First-principles data

crystal  symmetry  case  method  remark  result  lab value
A15 Zr3Au  -  Cu_Au defect, 1 of 8 replaced  r2SCAN  -  lattice constant a 5.500 Å; mean distance from the doped site to its 12 nearest neighbours 3.062 Å; change in volume per atom -0.415 %  -
RbKZn2P2 (rubidium potassium zinc phosphide)  P-3m1  -  r2SCAN  -  lattice constant a 4.071 Å; lattice constant c 10.50 Å; density 3.494 g/cm³; mean distance to the nearest neighbour 2.741 Å; shortest distance between two atoms 2.351 Å  -
Sr2Cu2GeSi  P4mm  -  r2SCAN  -  lattice constant a 4.333 Å; lattice constant c 7.054 Å; density 5.053 g/cm³; mean distance to the nearest neighbour 2.697 Å; mean distance from Cu to its 4 nearest neighbours 2.502 Å  -
Ta3Nb2C2N3  P3m1  Zr substituting for Ta (site 1 of 3), 1 in 12  r2SCAN  -  lattice constant a 2.995 Å; lattice constant c 14.35 Å; mean distance from the doped site to its 6 nearest neighbours 2.300 Å; change in volume per atom 0.736 %  -
intermetallic Y3Pt12Sn  P4/mmm  -  r2SCAN  -  lattice constant a 4.084 Å; lattice constant c 16.27 Å  -
MgPd5Te (magnesium palladium telluride)  P4/mmm  -  r2SCAN  -  lattice constant a 4.026 Å; lattice constant c 7.327 Å  -
Zn6S2SeTe3  Cm  -  r2SCAN  -  lattice constant a 15.22 Å; lattice constant b 4.104 Å; lattice constant c 9.770 Å  -
Cs2TeOF4  Cmcm  -  r2SCAN  -  lattice constant a 6.688 Å; lattice constant b 14.46 Å; lattice constant c 7.243 Å  a = 6.695, b = 14.64, c = 7.171 Å (diffraction, on the paper's own axes)
Pb6S2Se3Te  P3m1  -  r2SCAN  -  lattice constant a 4.362 Å; lattice constant c 21.37 Å  -
Sn3S4Se2  P3m1  -  r²SCAN+D3(BJ)  -  lattice constant a 3.715 Å; lattice constant c 18.13 Å  -
MgCu2SiSe3Te  Cm  Ge_Si defect, 1 of 4 replaced  r2SCAN  -  lattice constant a 8.232 Å; lattice constant b 8.194 Å; lattice constant c 6.872 Å; mean distance from the doped site to its 4 nearest neighbours 2.454 Å; change in volume per atom 0.730 %  -
In5Al2As7 (indium aluminum arsenide)  P1  Cd_Al defect (site 2 of 2), 1 of 4 replaced  r2SCAN  -  lattice constant a 4.245 Å; lattice constant b 7.345 Å; lattice constant c 12.78 Å; mean distance from the doped site to its 4 nearest neighbours 2.625 Å; change in volume per atom 1.459 %  -
delta-Pd2Al3  -  Ge_Al defect (11-fold site), 1 of 27 replaced  r2SCAN  -  lattice constant a 4.221 Å; lattice constant c 5.157 Å; mean distance from the doped site to its 11 nearest neighbours 2.816 Å; change in volume per atom 0.086 %  -
ZnCN2  I-42d  -  HSE06  -  lattice constant a 8.957 Å; lattice constant c 5.378 Å; density 3.245 g/cm³; mean distance to the nearest neighbour 1.416 Å; mean distance from Zn to its 4 nearest neighbours 2.022 Å  a = 8.805, c = 5.433 Å (293 K, diffraction)
BaIr2B2  I4/mmm  C substituting for B, 1 in 10  r2SCAN  -  lattice constant a 3.923 Å; lattice constant c 11.46 Å; mean distance from the doped site to its 4 nearest neighbours 2.116 Å; change in volume per atom -0.902 %  -
Zn3Al2Se6 (zinc aluminum selenide)  R3  Cd_Al defect (site 1 of 2), 1 of 8 replaced  r2SCAN  -  lattice constant a 6.874 Å; lattice constant c 19.39 Å; mean distance from the doped site to its 4 nearest neighbours 2.627 Å; change in volume per atom 0.395 %  -
ScPd6Sb (scandium palladium antimonide)  P4/mmm  -  r2SCAN  -  lattice constant a 5.627 Å; lattice constant c 4.020 Å  -
Ba3W2O9 (barium tungsten oxide)  R-3c  Cs_Ba defect, 1 of 6 replaced  HSE06  -  lattice constant a 10.35 Å; lattice constant c 14.68 Å; mean distance from the doped site to its 12 nearest neighbours 3.180 Å; change in volume per atom 7.739 %  -
TiRuRhAl  F-43m  Zn substituting for Al, 1 in 8  r2SCAN  -  lattice constant a 6.048 Å; mean distance from the doped site to its 8 nearest neighbours 2.638 Å; change in volume per atom -0.002 %  -
Sr2SnO4 (strontium tin oxide)  P42/ncm  Cd_Sn defect, 1 of 4 replaced  r2SCAN  -  lattice constant a 5.815 Å; lattice constant c 12.49 Å; mean distance from the doped site to its 6 nearest neighbours 2.148 Å; change in volume per atom 1.407 %  -
MgCd3SeTe3  Amm2  S_Se defect, 1 of 4 replaced  r2SCAN  -  lattice constant a 4.541 Å; lattice constant b 9.069 Å; lattice constant c 12.79 Å; mean distance from the doped site to its 4 nearest neighbours 2.606 Å; change in volume per atom -0.757 %  -
intermetallic FeGa3  P42/mnm  Br_Ga defect (3-fold site), 1 of 24 replaced  r2SCAN  doubtful  lattice constant a 6.229 Å; lattice constant c 6.559 Å; mean distance from the doped site to its 3 nearest neighbours 2.625 Å; change in volume per atom 2.424 %  -
intermetallic Rh3Cu  R-3m  -  r2SCAN  -  lattice constant a 2.676 Å; lattice constant c 25.69 Å; density 11.64 g/cm³; mean distance to the nearest neighbour 2.626 Å; shortest distance between two atoms 2.611 Å  -
B8 AlAs  -  Cd_Al defect, 1 of 24 replaced  r2SCAN  -  lattice constant a 3.773 Å; lattice constant c 5.935 Å; mean distance from the doped site to its 6 nearest neighbours 2.756 Å; change in volume per atom 1.240 %  -
Pt2Pd4GeSi2  P1  -  PBEsol  -  lattice constant a 3.512 Å; lattice constant b 6.469 Å; lattice constant c 6.511 Å  -
intermetallic LaPtNiAl  R3m  -  r2SCAN  -  lattice constant a 4.261 Å; lattice constant c 15.15 Å  -
TaPt3S4Se4  P3m1  I_S defect (site 4 of 4), 1 of 12 replaced  r²SCAN+D3(BJ)  -  lattice constant a 3.609 Å; lattice constant c 22.18 Å; mean distance from the doped site to its 3 nearest neighbours 2.987 Å; change in volume per atom 2.119 %  -
BaAuP (barium gold phosphide)  P63/mmc  Sn_P defect, doped with 12.5% tin  r2SCAN  -  lattice constant a 4.455 Å; lattice constant c 9.269 Å; mean distance from the doped site to its 3 nearest neighbours 2.706 Å; change in volume per atom 2.973 %  -
Ca2HfZrSb4 (calcium hafnium zirconium antimonide)  P2/m  Bi_Sb defect (next to 3 Ca, 1 Hf and 2 Zr), 1 of 16 replaced  r2SCAN  -  lattice constant a 7.313 Å; lattice constant b 4.222 Å; lattice constant c 7.713 Å; mean distance from the doped site to its 6 nearest neighbours 3.085 Å; change in volume per atom 0.352 %  -
intermetallic Ba2MgBi2  C2/c  Na_Mg defect, 1 of 6 replaced  r2SCAN  -  lattice constant a 10.43 Å; lattice constant b 14.65 Å; lattice constant c 7.239 Å; mean distance from the doped site to its 4 nearest neighbours 3.074 Å; change in volume per atom 0.517 %  -
intermetallic Fe3Co3PdNi9  Pm  Ag_Co defect (next to 1 Co, 2 Fe, 7 Ni and 2 Pd), 1 of 6 replaced  r2SCAN  -  lattice constant a 7.096 Å; lattice constant b 3.574 Å; lattice constant c 7.144 Å; mean distance from the doped site to its 12 nearest neighbours 2.615 Å; change in volume per atom 1.786 %  -
rutile GeO2  P42/mnm  Sn_Ge defect, 1 of 8 replaced  HSE06  -  lattice constant a 4.459 Å; lattice constant c 2.902 Å; mean distance from the doped site to its 6 nearest neighbours 2.009 Å; change in volume per atom 3.731 %  -